{"formula": "AsCd₂Sb₃Sn₂", "sg": "C2, No. 5", "case": "Li interstitial (Liᵢ)", "xc": "a hydrogen-like model (on r²SCAN+rVV10's band mass)", "remark": "a hydrogen-like estimate", "donor CTL below the CB minimum [eV]": 0.00, "deepest defect level measured from the nearest band edge [eV]": 0.00}
{"formula": "A15 SnTa₃", "case": "(221) surface", "xc": "r2SCAN meta-GGA", "surface energy γ [J/m^2]": 2.2}
{"formula": "tetradymite-type Bi₂Se₂Te", "xc": "r²SCAN+rVV10", "B0 [GPa]": 33}
{"formula": "Ag₂Lu₂Sn", "sg": "P4/mbm, No. 127", "case": "(201) surface", "xc": "the study of adsorption in HSE06 (starting from r²SCAN's structures)", "Ead of H using HSE06 [eV]": -0.74, "Ead of N using HSE06 [eV]": -1.32, "difference in adsorption energies (H minus N) at the HSE06 level [eV]": 0.578}
{"formula": "SO₂F₂ (sulfuryl fluoride)", "sg": "P4₁2₁2, No. 92", "xc": "r²SCAN+rVV10", "E_form [eV per atom]": -1.7}
{"formula": "AsInTe₃", "sg": "P2₁/c, No. 14", "xc": "r²SCAN+rVV10", "E_form [eV per atom]": -0.1}
{"formula": "Gd4Mo4O11", "sg": "Pbam", "xc": "r²SCAN+U", "cell volume per atom [Å^3/atom]": 14, "measured": "volume = 12.93 Å³/atom (293 K, diffraction)"}
{"formula": "AsRuTe", "sg": "P2₁/c, No. 14", "xc": "HSE06 with spin-orbit coupling where it matters, at 300 K", "m*_DOS,h (HSE06) [m0]": 0.73}
{"formula": "Mn8Si", "sg": "Fmm2", "xc": "r2SCAN meta-GGA", "elongation of the crystal's equilibrium form": 1.01, "flatness of the Wulff polyhedron": 1.04, "weighted surface energy γ̄ (Wulff shape) [J/m^2]": 1.605, "5 nm particle formation energy [eV per atom]": 0.100, "sphericity Ψ of the equilibrium particle shape": 0.93}
{"formula": "LiNiScSn", "sg": "F-43m, No. 216", "xc": "r2SCAN meta-GGA", "density [g/cc]": 6.12, "energy relative to competing phases [meV per atom]": -56, "cohesive energy (E_coh) [eV per atom]": 4.01}
{"formula": "CdPbTe₂", "sg": "R-3m, No. 166", "case": "(10-17) surface", "xc": "r²SCAN+rVV10", "surface energy γ [J/m^2]": 0.4}
{"formula": "Cu₁₃Si₂", "sg": "P-1, No. 2", "case": "(031) surface", "xc": "r2SCAN meta-GGA", "remark": "on (031), C next to Cu, O to Cu and Si, at a higher saddle than the lowest, with the bond at 1.61 Å", "r2SCAN transition-state energy for CO₂ dissociation [eV]": 0.79}
{"formula": "HgMgTe₂", "sg": "R3m, No. 160", "xc": "r²SCAN with spin-orbit coupling", "spin-orbit split-off energy ΔSO (r2SCAN) [eV]": 0.725, "r2SCAN spin splitting at the valence band maximum [meV]": 0.000, "linear spin-splitting coefficient at the valence band maximum (r2SCAN) [eV Å]": 0.05, "Rashba character of the spin texture around the valence band maximum in r²SCAN [%]": 0.00, "CBM spin splitting (r2SCAN) [meV]": 11}
{"formula": "Br₄GdI₂Na₃", "sg": "P2₁/c, No. 14", "xc": "an estimate of Ce³⁺'s light (r²SCAN+U ΔSCF and a learned potential's force constants)", "predicted Stokes shift ΔS of the Ce³⁺ activator [eV]": 0.09, "estimated PL linewidth of each Ce(III) doublet component at room temperature [meV]": 113}
{"formula": "ullmannite-type BiIrSe", "xc": "r2SCAN meta-GGA", "high-frequency dielectric constant ε∞ (r2SCAN)": 20.94}
{"formula": "Bi11In20NbSe48", "sg": "P1", "xc": "r²SCAN+rVV10", "net spin moment [μ_B/atom]": 0.0}
{"formula": "Co2Ir", "sg": "Cm", "case": "dilute Fe solute", "xc": "r2SCAN meta-GGA", "Fe solution energy E_sol [eV]": -0.11, "ΔH_sol(Fe) at saturation [eV]": 0.45, "relaxation volume of the Fe solute [Å3]": 1.1}
{"formula": "α-PbO2-type magnesium fluoride", "xc": "QSGW with the vertex", "bandgap Eg (QSGW + vertex) [eV]": 14.12, "Eg^dir (QSGW + vertex) [eV]": 14.12, "measured": "MgF2 (P42/mnm): band gap = 12.2 eV, optical gap = 11.8 eV (single crystal)"}
{"formula": "Ag2GaAlO4", "sg": "P-3m1", "case": "(10-10) surface", "xc": "the study of adsorption in HSE06 (starting from r²SCAN's structures)", "HSE06 adsorption energy of CO [eV]": -0.37}
{"formula": "OZr₂", "sg": "Pbcn, No. 60", "case": "(010) surface", "xc": "r2SCAN meta-GGA", "WF [eV]": 3.2}
{"formula": "HfNi₂Si₃", "sg": "I4/mmm, No. 139", "case": "(114) surface", "xc": "the study of adsorption in BEEF-vdW (on RPBE's structures)", "standard deviation of the hydrogen adsorption energy over the BEEF-vdW ensemble [eV]": 0.06}
{"formula": "Ce2OsSi", "sg": "R3m", "xc": "r2SCAN meta-GGA", "net spin moment [μ_B/atom]": 0.0}
{"formula": "Mg2Ge3O8", "sg": "C2/m", "case": "neutral O vacancy, O-rich", "xc": "r2SCAN meta-GGA", "E_f [eV]": 4.8}
{"formula": "Ba₂₄O₄₀RuV₇", "sg": "Imm2, No. 44", "xc": "r2SCAN meta-GGA", "remark": "the magnetic order is undecided", "largest atom-resolved magnetic moment [μ_B]": 0.69, "saturation magnetization [T]": 0.05, "Fermi-level spin polarization magnitude [%]": 99, "energy of the lowest non-ferromagnetic order relative to the ferromagnetic state [meV per magnetic atom]": 0.0}
{"formula": "O₇SiV₂", "sg": "Pa-3, No. 205", "xc": "r2SCAN meta-GGA", "cell volume per atom [Å^3/atom]": 14}
{"formula": "TiCo4Ge3", "sg": "P4/mmm", "case": "(112) surface", "xc": "r2SCAN meta-GGA", "WF [eV]": 4.6}
{"formula": "tetragonal cadmium diphosphide", "case": "Si-for-P substitution (SiP)", "xc": "r²SCAN, against HSE06's band edges", "donor CTL below the CB minimum [eV]": 1.87, "deepest defect level measured from the nearest band edge [eV]": 0.73, "acceptor ionization energy [eV]": 0.73, "classical capture barrier height in the configuration coordinate diagram [eV]": 2.52, "acceptor-related photoluminescence band maximum ħω_max [eV]": 1.25}
{"formula": "ThB₄ (thorium tetraboride)", "sg": "P4/mbm, No. 127", "case": "(201) surface", "xc": "r²SCAN+rVV10", "surface energy γ [J/m^2]": 2.3}
{"formula": "Ag8Cd4SnSi3Te8Se8", "sg": "C2", "xc": "r²SCAN+rVV10", "E_form [eV per atom]": -0.3}
{"formula": "BaNd2CoO5", "sg": "Immm", "xc": "r²SCAN+U", "remark": "4f moments left out", "largest atom-resolved magnetic moment [μ_B]": 2.47, "saturation magnetization [T]": 0.00, "energy of the lowest non-ferromagnetic order relative to the ferromagnetic state [meV per magnetic atom]": -50, "measured": "ordered moment = 3.08 μB (for Co, 1.5 K, neutron powder diffraction)"}
{"formula": "AlGeTe", "sg": "R-3m, No. 166", "xc": "HSE06 hybrid DFT", "theoretical min. direct gap [eV]": 1.28, "theoretical band gap in the presence of spin-orbit coupling [eV]": 1.21}
{"formula": "zinc-blende BePo", "sg": "F-43m", "xc": "HSE06 hybrid DFT", "theoretical bandgap [eV]": 2.2}